DFT results

Calculations on Y4NiCd (F-43m) with DFT-PBE yield a total magnetic moment per atom of 0.0 μB per atom. Calculations on Ta₂WMo₂ (Fmmm) (+1.6% strain applied along the [001] axis) with SCAN yield a density of states within about 0.2 eV of the Fermi energy of 0.526 states/eV per atom. Calculations on VWO5 (I4mm) with MACE-MPA-0 (machine-learned potential) (remark: without LO-TO splitting) yield a highest-frequency Γ mode without LO–TO splitting of 914 cm^-1. Calculations on Pd₂In (P6₃/mmc) with PET-MAD-S 1.6 (machine-learned potential) yield a minimum optical phonon frequency ω_min at the Γ point (imaginary modes negative) of -33.20 cm^-1. Calculations on SiC (P3m1) with non-SCC DFTB (tight binding) yield an atomic volume of 11 Å3/atom. When SiC (R3m) is measured, the volume is 10.35 Å³/atom (diffraction). Calculations on Cd₆SeSTe₄ (P3) (+1.2% strain applied along the [1-100] axis) with PBE0@PBE yield a computed band gap of 1.8 eV. With CHGNet 0.3.0 (machine-learned potential), we obtain for ZrCr₃N₄ (Cmmm) (pressurized to 3 GPa) an atomic volume of 9 Å3/atom. With GW (G0W0@PBE), we obtain for PbSn2C3 (P3m1) (-1% uniaxial strain along [0001]) a computed band gap of 0.3 eV.